Computed values

At the r²SCAN level, PrVO4 [I41/amd] shows a r2SCAN high-frequency relative permittivity of 3.89.

At the r²SCAN+rVV10 level, Sr5Sn2As6 [Pbam] shows a theoretical density of 5.00 g/cm3, an E_hull (compound itself excluded from the hull) of -17 meV per atom and a cohesive energy (E_coh) of 3.79 eV atom⁻¹.

According to r²SCAN, ordered HfSe1.5S1.5 [Pm, No. 6] has a r2SCAN high-frequency relative permittivity of 7.69.

At the LDA level, Ca3NiSn3 [C2/m, No. 12] shows a compression modulus of 57 GPa.

According to r²SCAN+D4, HfTe5 (hafnium pentatelluride) [Cmcm, No. 63] has a net magnetization of 0.00 μB per atom.

At the r²SCAN level, BiFMnSr [P4/nmm, No. 129] shows a heat of formation of -1.92 eV atom⁻¹.

According to HSE, ZnO (zinc oxide) has an a-axis lattice thermal conductivity at 300 K (BTE, HSE06) of 55.77 W/(m·K), a HSE06-BTE κl ∥ b at 300 K of 55.77 W/(m·K), a lattice thermal conductivity along the c axis at 300 K (BTE, HSE06) of 58.56 W/(m·K), a phonon MFP at 50% of cumulative κL at 300 K from the HSE06 Boltzmann transport equation of 191.1 nm, an isotropic average of κl at 300 K in the absence of isotopic disorder (HSE06 Boltzmann transport calculation) of 62.88 W/(m·K) and a fraction of the scattering of heat-carrying phonons arising from four-phonon (4ph) processes in an HSE06 Boltzmann transport calculation at 300 K of 12.0 %. As measured, it has a thermal conductivity of 60 W/(m K) (wurtzite, in the basal plane) and a thermal conductivity of 55 W/(m K) (along c, 295 K, time-domain thermoreflectance).

According to r²SCANh, La3AlSe6 [Cmc21] has a calculated smallest valence-to-conduction band separation at the same k-point of 2.76 eV, a theoretical density of 5.15 g/cm3 and an E_hull (compound itself excluded from the hull) of 6 meV per atom.

At the r²SCAN level, Y2PtGe [Amm2] shows an elastic shear modulus of 45 GPa and an E of 116 GPa.

At the HSE level, Sc3AlO6 [Cmc21] shows a net magnetization of 0.00 μB per atom.

At the r²SCAN, for one domain at 0 K level, brownmillerite In2O5Sr2 [Ima2, No. 46] shows an absolute value of the piezoelectric charge constant d33 along the c axis of 9.4 pC/N.

According to r²SCAN+rVV10, zinc-blende CdTe [F-43m] has a net magnetization of 0.00 μB per atom.